Simulation summary

orthorhombic Rb2TlI3 (#71) (+1.5% biaxial strain in the (001) plane) was studied in DFT (r2SCAN), where its energy relative to the unstrained cell equals 1.385 meV/atom and its mean in-plane stress, positive in tension equals 0.298 GPa.
monoclinic In2Ga4Sb5P (#8) was studied in DFT (PBEsol), where its formation energy equals -0.1 eV per atom.
Within DFT (r2SCAN), tetragonal ordered Rb0.75K0.25NaS (#107) is found to have a volume of 27 Å³ per atom.
Within OFR2, monoclinic InGaAl2N3P (#6) is found to have a formation energy of -0.6 eV per atom.
Within rVV10, hexagonal BI3 (#176) (at 8 GPa) (remark: without LO-TO splitting) is found to have a highest zone-center phonon of 692 cm⁻¹.
Within v2-sregTM, monoclinic FeHCl6 (#12) (at 2 GPa) (remark: doubtful: the gap is so narrow that the bands may be crossed or inverted) is found to have a computed band gap of 0.1 eV.
Al4NP2Sb (P3m1) (on the lattice of Ga4NP2Sb) was studied in MS-PBEl, where its density of states within about 0.2 eV of the Fermi level equals 0.082 states/eV per atom.
Within DFT (PBEsol), rhombohedral LaCoCu2 (#160) is found to have a formation energy of 0.0 eV per atom.
rhombohedral BSeF (#160) was studied in r2SCAN+rVV10, where its computed smallest direct gap equals 4.441 eV.
Within PET-OMat-S (machine-learned potential), monoclinic Cs2TiF4Cl2 (#12) (at 1 GPa) (remark: without LO-TO splitting) is found to have a highest zone-center phonon of 568 cm⁻¹.
Within GW (G0W0@HSE06), monoclinic Ge2BiSbSe5 (#8) (+1% uniaxial strain along [100], other dimensions held) is found to have a computed smallest direct gap of 0.609 eV.
Within hybrid DFT (HSE06), tetragonal LaOBr (#129) is found to have a computed band gap of 5.3 eV. In the lab, LaOBr (P4/nmm) shows a band gap of 5.35 eV (powder, diffuse reflectance).
Within hybrid DFT (HSE06), rhombohedral KLi4NBr2 (#166) is found to have a volume of 18 Å³ per atom.
monoclinic CdPb3Sn2S6 (#6) (at 1.5 GPa) was studied in DFT (r2SCAN), where its volume equals 25 Å³ per atom.
orthorhombic Ru2PtCuAl4 (#21) was studied in DFT (PBEsol), where its lowest optical phonon at the zone centre (negative if imaginary) equals 95.68 cm⁻¹, its electron-phonon coupling constant λ equals 0.336 and its electrons' mean free path at 300 K equals 5.057 nm.
Ga3Al5As8 (P3m1) was studied in DFT (PBEsol), where its lowest optical phonon at the zone centre (negative if imaginary) equals 31.08 cm⁻¹, its mean lattice thermal conductivity at 300 K equals 29.16 W/(m K), its lattice thermal conductivity across the c axis at 300 K equals 33.12 W/(m K), its lattice thermal conductivity along the c axis at 300 K equals 21.25 W/(m K) and its mean lattice thermal conductivity at 300 K with a single isotope of each element equals 29.43 W/(m K).
Within SevenNet-l3i5 (machine-learned potential), tetragonal Ba2LaO3F (#129) (remark: without LO-TO splitting) is found to have a highest zone-center phonon of 517 cm⁻¹.
Within hybrid DFT (HSE06), monoclinic WOBr3 (#12) (+2% uniaxial strain along [100], other dimensions held) is found to have a computed band gap of 0.0 eV.
TaPdCu (P-6m2) was studied in DFT (r2SCAN), where its resistivity times mean free path, ρλ (in the basal plane) equals 9.175 10⁻¹⁶ Ω m² and its resistivity times mean free path, ρλ (along c) equals 6.631 10⁻¹⁶ Ω m².
Within DFT (r2SCAN), RbGaH4 (F-43m) (+0.5% biaxial strain in the (111) plane) is found to have a mean electronic relative permittivity of 2.507, a long-wavelength refractive index (mean over directions) of 1.583 and a birefringence (extraordinary less ordinary index) of 0.000.
Within rev-vdW-DF2, tetragonal Cd2AsCl (#122) (remark: doubtful: it includes the strain energy of another functional's geometry) is found to have a formation energy of -0.4 eV per atom.
tetragonal SrPt2B2C (#139) was studied in PET-OMat-S (machine-learned potential), where its lowest optical phonon at the zone centre (negative if imaginary) equals 100.0 cm⁻¹.
Within SG4, tetragonal Ca2RhAgN (#123) is found to have a volume of 19 Å³ per atom.
rhombohedral KAlSbH (#160) was studied in DFT-LDA, where its volume equals 24 Å³ per atom.
Within MACE-MPA-0 (machine-learned potential), monoclinic ordered In0.75Ga0.25P0.75Sb0.25 (#8) is found to have a shear modulus (Hill average) of 25.07 GPa, a Young's modulus (Hill average) of 65.59 GPa, a Poisson's ratio (Hill average) of 0.308, a Vickers hardness (empirical estimate) of 3.785 GPa, a longitudinal speed of sound in a polycrystal of 4.343 km/s and a transverse speed of sound in a polycrystal of 2.286 km/s.
Within DFT (r2SCAN), orthorhombic BaZnO2 (#63) (-0.5% biaxial strain in the (001) plane) is found to have a volume of 15 Å³ per atom. Experiment gives unstrained BaZnO2 (P3121) a volume of 16.84 Å³/atom (diffraction).
SrPd2P4 (I4/mmm) was studied in mBEEF, where its density of states within about 0.2 eV of the Fermi level equals 0.153 states/eV per atom.
rhombohedral Hf2BTe (#166) was studied in hybrid DFT (HSE06) (remark: without LO-TO splitting), where its highest zone-center phonon equals 543 cm⁻¹.
Within DFT (PBEsol), WC-type VN (P-6m2) is found to have a resistivity times mean free path, ρλ (along c) of 55.75 10⁻¹⁶ Ω m².
Within DFT (PBEsol), tetragonal ordered AlP0.5As0.5 (#115) (+2.4% uniaxial strain along [001], other dimensions held) is found to have an energy relative to the unstrained cell of 4.500 meV/atom and a uniaxial stress, positive in tension of 2.769 GPa.
Within DFT (r2SCAN), HfSi2GeO8 (Cmmm) is found to have a density of 6.449 g/cm³, a mean distance to the nearest neighbour of 1.823 Å, a lattice constant a of 6.151 Å, a lattice constant b of 6.337 Å, a lattice constant c of 5.751 Å and a mean distance from the Si site to its 6 nearest neighbours of 1.819 Å.
Within MACE-MPA-0 (machine-learned potential), monoclinic ordered K1.5Na0.5HOCl (#6) is found to have a formation energy of -1.7 eV per atom.